betaII-Li3O4V was studied in DD-r2SCANH, where its calculated band gap E_g equals 7.50 eV. Experimentally, Li3O4V (Pmn21) has an optical gap of 3.87 eV (single crystal, UV-visible transmission edge).
PSe3Y in No. 4 was studied in r2SCAN+rVV10, where its calculated band gap E_g equals 1.88 eV.
Within DD-RSH-CAM with spin-orbit coupling, Au2AlP3S12 in P-42m is found to have a calculated band gap E_g of 2.67 eV.
La2Fe4SnGe3 in Amm2 was studied in PBEsol, where its calculated band gap E_g equals 0.00 eV.
MgV2Se3 in P-6m2 was studied in HSE06, where its calculated band gap E_g equals 2.78 eV.
Within HSE06, Cu2InGaS4 in I-42m is found to have a calculated band gap E_g of 1.43 eV.
Within HSE06, Tl2RaGeTe4 in P-421c is found to have a calculated band gap E_g of 0.86 eV.
Within HSE06, As4Tc in No. 2 is found to have a calculated band gap E_g of 0.97 eV.
Within HSE06, Ba2BeP2 in No. 72 is found to have a calculated band gap E_g of 1.15 eV.
Co2HMnO6 in No. 8 was studied in HSE06, where its calculated band gap E_g equals 0.94 eV.
Hf2ZrTaFe8 in P3m1 was studied in r²SCAN, where its calculated band gap E_g equals 0.00 eV.
Within r²SCAN, MnCo2B in Cm is found to have a calculated band gap E_g of 0.00 eV.
Cl5Cs2ISb in No. 123 was studied in HSEsol, where its calculated band gap E_g equals 0.85 eV.
Within HSE06, HgK2Te2 in No. 122 is found to have a calculated band gap E_g of 1.54 eV.
Within r2SCAN+rVV10, AuF7Ru in No. 14 is found to have a calculated band gap E_g of 0.91 eV.
Within DD-RSH-CAM, LiO2Tm in No. 141 (remark: 4f levels left out) is found to have a calculated band gap E_g of 7.80 eV.
Within r2SCAN+rVV10, Cu2Se3 in No. 166 is found to have a calculated band gap E_g of 0.00 eV.
Bi2CaSe3Te in No. 12 was studied in r²SCAN, where its calculated band gap E_g equals 1.27 eV.
Within HSEsol, CsNa3Se4Ti in No. 215 is found to have a calculated band gap E_g of 3.26 eV.
As3ScSrZr in No. 11 was studied in HSE06, where its calculated band gap E_g equals 0.00 eV.
AlAu6Si in No. 26 was studied in r²SCAN, where its calculated band gap E_g equals 0.00 eV.
AlB3C3 in No. 167 was studied in HSE06, where its calculated band gap E_g equals 1.24 eV.
Bi2O3 in No. 220 was studied in DD-RSH-CAM with spin-orbit coupling, where its calculated band gap E_g equals 4.84 eV. When Bi2O3 (α, monoclinic, P21/c) is measured, the band gap is 2.85 eV.
Within r2SCAN+rVV10, AuO5PbY in No. 90 (spin-unpolarized) is found to have a calculated band gap E_g of 0.05 eV.
Within HSE06, CuHg2AlS4 in I-4 is found to have a calculated band gap E_g of 1.34 eV.
Within r²SCAN, BaSr6Ga4HfTa4O24 in P1 is found to have a calculated band gap E_g of 3.14 eV.
BeMgO2 in No. 92 was studied in r²SCAN, where its calculated band gap E_g equals 5.25 eV.
AgInMn2Te4 in No. 121 was studied in HSE06, where its calculated band gap E_g equals 2.11 eV.
CoNi2P in No. 86 was studied in r2SCAN+rVV10, where its calculated band gap E_g equals 0.00 eV.
Within r2SCANh, GaO8SbTi2 in No. 10 is found to have a calculated band gap E_g of 3.35 eV.
Within r2SCAN+rVV10, TiSiOF6 in P21/c is found to have a calculated band gap E_g of 3.13 eV.
Within r²SCAN, Co5Cu2Y2 in No. 166 is found to have a calculated band gap E_g of 0.00 eV.